Calculated properties

DFT-PBEsol predicts that monoclinic ScTaO4 (P2/c, monoclinic) (lattice fixed to that of DyTaO4) has a Debye temperature (elastic) of 399.3 K. DFT-PBEsol gives GaBNSb (Pmn21) a Debye temperature (elastic) of 470.5 K. SevenNet-0 (machine-learned potential) predicts that tetragonal Cu2CdO4 (I41/a, tetragonal) has a Debye temperature (elastic) of 363.9 K. optB88-vdW predicts that Cd (R-3m) has a Debye temperature (elastic) of 123.5 K. In the lab, Cd (P63/mmc) shows a Debye temperature of 168 K (from elastic constants). PET-OMAD-S (machine-learned potential) predicts that ScInAlN3 (P-3m1) (P-3m1 order with 17% unlike pairs) has a Debye temperature (elastic) of 701.1 K. DFT-PBEsol predicts that tetragonal MnFePtNi (P4mm, tetragonal) has a Debye temperature (elastic) of 394.5 K. DFT-r2SCAN gives bct Sn (I4/mmm) a Debye temperature (elastic) of 136.3 K. Measurements on Sn (metallic, I41/amd) find a Debye temperature of 200 K. DFT-PBE gives monoclinic Na3Li2Cl5 (C2/m, monoclinic) a Debye temperature (elastic) of 324.4 K. DFT-PBE predicts that tetragonal Al2PSb (P-4m2, tetragonal) has a Debye temperature (elastic) of 367.9 K. DFT-PBEsol predicts that Heusler Ru2FeSn has a Debye temperature (elastic) of 406.8 K. PET-OMAD-S (machine-learned potential) predicts that monoclinic Ga5AlN6 (Cm, monoclinic) has a Debye temperature (elastic) of 632.8 K. DFT-PBEsol gives monoclinic NaCu7O4 (C2/m, monoclinic) a Debye temperature (elastic) of 129.4 K. PET-OMAD-S (machine-learned potential) gives orthorhombic InGaAlP3 (Imm2, orthorhombic) a Debye temperature (elastic) of 365.1 K. DFT-PBE predicts that potarite (PdHg) (P4/mmm, tetragonal) has a Debye temperature (elastic) of 187.2 K. DFT-PBEsol predicts that trigonal InGaAlAs3 (P3m1, trigonal) has a Debye temperature (elastic) of 304.2 K. DFT-PBEsol predicts that monoclinic Ca2GeO4 (P21/c, monoclinic) (lattice fixed to that of Ca2SiO4) has a Debye temperature (elastic) of 441.5 K. GFN1-xTB (tight binding) gives trigonal PbSi5C6 (P3m1, trigonal) a Debye temperature (elastic) of 710.7 K. DFT-PBE predicts that rhombohedral Sc2InAl2N5 (R-3m, rhombohedral) has a Debye temperature (elastic) of 743.3 K. DFT-r2SCAN predicts that hexagonal InGaAlSb3 (P63mc, hexagonal) has a Debye temperature (elastic) of 245.8 K. PET-OMat-S (machine-learned potential) predicts that NaCl-type HgTe (relaxed from the rocksalt structure) has a Debye temperature (elastic) of 154.1 K. Experimentally, HgTe (F-43m) has a Debye temperature of 141 K (from elastic constants, from ultrasonic elastic constants). vdW-DF-C09 predicts that rhombohedral Li2SbPO6 (R-3, rhombohedral) has a Debye temperature (elastic) of 735.4 K. DFT-PBEsol predicts that orthorhombic Al8As7Bi (Pmm2, orthorhombic) has a Debye temperature (elastic) of 343.1 K. DFT-PBEsol predicts that AuTa (P4/mmm) has a Debye temperature (elastic) of 276.6 K. DFT-PBE gives Ni (Fm-3m) a Debye temperature (elastic) of 484.8 K. In experiments on it, the Debye temperature is 450 K (face-centered cubic, calorimetric, low-temperature specific heat). DFT-r2SCAN predicts that trigonal InAlP2 (P3m1, trigonal) has a Debye temperature (elastic) of 390.4 K. DFT-PBEsol predicts that orthorhombic Al2AsSb (Pmn21, orthorhombic) (lattice fixed to that of Ga2AsSb) has a Debye temperature (elastic) of 322.9 K. DFT-PBEsol predicts that γ-MoC (P-6m2, hexagonal) has a Debye temperature (elastic) of 823.5 K. Experiment gives MoC (phase not stated) a Debye temperature of 620 K. MACE-MPA-0 (machine-learned potential) gives monoclinic Ge3Sn3N8 (Pm, monoclinic) a Debye temperature (elastic) of 373.1 K. DFT (LDA) gives hexagonal TlBi2 (P6/mmm, hexagonal) a Debye temperature (elastic) of 113.6 K. Measurements on TlBi2 (P6/mmm) find a Debye temperature of 104 K (hexagonal AlB2-type, ceramic, calorimetric, relaxation calorimetry). PBE+D3(BJ) predicts that MgSnO2 (Pm) has a Debye temperature (elastic) of 278.2 K. DFT-PBEsol predicts that Al5InN6 (P4/mmm) has a Debye temperature (elastic) of 928.9 K. DFT-r2SCAN gives Pb2ZrTiO6 (Cm) a Debye temperature (elastic) of 315.5 K.